Calculations on Heusler Ni2MnSn (Fm-3m) (+0.8% biaxial strain in the (111) plane) with DFT (PBEsol) yield a volume per atom of 13.4 Å³/atom. Experimentally, unstrained Ni2MnSn (Fm-3m) has a volume of 13.85 Å³/atom (diffraction).
Calculations on InGaO3 (R3c, No. 161) ((0001)-plane biaxial strain: +0.8%) with PET-MAD-S 1.6 (machine-learned potential) yield a volume per atom of 11.1 Å³/atom. Experimentally, unstrained InGaO3 (P63/mmc) has a volume of 11.42 Å³/atom (diffraction).
With DFT-LDA, we obtain for Hf5CN4 (R-3m, No. 166) ((0001)-plane biaxial strain: -0.75%) a volume per atom of 11.2 Å³/atom.
Calculations on CdHgSSe (P3m1) with Stillinger-Weber (force field) yield a volume per atom of 26.4 Å³/atom.
Calculations on Zr2CN (P4/mmm) (P4/mmm order with 22% unlike pairs) with DFT (PBE) yield a volume per atom of 12.6 Å³/atom.
Calculations on ordered GaSb0.75As0.25 (Cm, No. 8) with DFT (PBE) yield a volume per atom of 28.4 Å³/atom.
Calculations on Ru3Si (Fm-3m) with DFT (PBEsol) yield a volume per atom of 13.2 Å³/atom.
Calculations on Ni3Al4 (C2/m, No. 12) (+1% uniaxial deformation along [010]) with MEAM (force field) (remark: doubtful: it relaxed to a cell whose proportions differ from the given one's by over 8%) yield a volume per atom of 14.0 Å³/atom.
With PET-OMat-S (machine-learned potential), we obtain for NaTiSSe (Pmm2, No. 25) ((001)-plane biaxial strain: +3%) a volume per atom of 27.6 Å³/atom.
With MACE-MPA-0 (machine-learned potential), we obtain for ZrV4N5 (Immm, No. 71) a volume per atom of 9.5 Å³/atom.
With DFT-LDA, we obtain for AlN (F-43m) (at 3 GPa) a volume per atom of 10.0 Å³/atom. When AlN (P63mc) at ambient pressure is measured, the volume is 10.43 Å³/atom (diffraction).
With SevenNet-0+D3(BJ) (machine-learned potential), we obtain for α-gallium(III) phosphate (P3121, No. 152) ((0001)-plane biaxial strain: -0.75%) a volume per atom of 12.8 Å³/atom. Experimentally, unstrained GaPO4 (P3121) has a volume of 12.60 Å³/atom (173 K, diffraction).
With r2SCAN+rVV10, we obtain for MnNBr (P-6m2, No. 187) (remark: not the ground state) a volume per atom of 18.6 Å³/atom.
Calculations on In2Al8P5Sb5 (Cm, No. 8) (+4.5% uniaxial deformation along [010]) with DFT (PBE) yield a volume per atom of 26.7 Å³/atom.
Calculations on Co2HfGa2 (I4/mmm, No. 139) with PET-OMat-S (machine-learned potential) yield a volume per atom of 14.8 Å³/atom.
Calculations on ordered In0.5Al0.5N (I-42d, No. 122) ((001)-plane biaxial strain: +3.6%) with PBEsol+D3(BJ) yield a volume per atom of 12.7 Å³/atom.